Computed values

Formula; Space group; measured; Functional; Remark; Mean atomic volume [A^3/atom]
La2PdIn2; C2/m; -; r2SCAN meta-GGA; -; 29.0
Zr2TaNb2VN2; I4mm; -; DFT (PBEsol); -; 14.5
Pd5Ag; C2/m; -; DFT (PBEsol); -; 14.9
Y6AuAg5; P2/m; -; DFT (PBEsol); doubtful: it relaxed to a cell whose proportions differ from the given one's by over 8%; 22.9
Na4PtO4; I4/m; -; DFT (PBEsol); -; 13.2
RbNbAsO5Cl; P4/nmm; -; r2SCAN meta-GGA; -; 19.3
Fe5Co3PdNi; P4mm; -; SevenNet-l3i5 (machine-learned potential); -; 11.9
Cs2AuAs; Cmcm; -; DFT (PBEsol); -; 34.9
Mn5CuGe2; Amm2; -; HSE06 hybrid DFT; doubtful; 16.0
Mg6Rh2Pd; P-3m1; -; DFT (PBEsol); -; 16.6
ZrTi6Sn3Si; R3m; -; DFT (PBEsol); -; 17.9
V6CrMo3Al2; I4mm; -; HSE06 hybrid DFT; -; 13.8
LiLuSeS; P1; -; DFT (PBEsol); -; 20.0
Ra2Mg2SbPH2; Pm; -; DFT (PBEsol); -; 24.0
CrPt3; P63/mmc; CrPt3 (Pm-3m): volume = 14.52 Å³/atom (diffraction); DFT (PBEsol); -; 14.4
Pb3Ti2SnO9; Cm; -; LAK; -; 13.4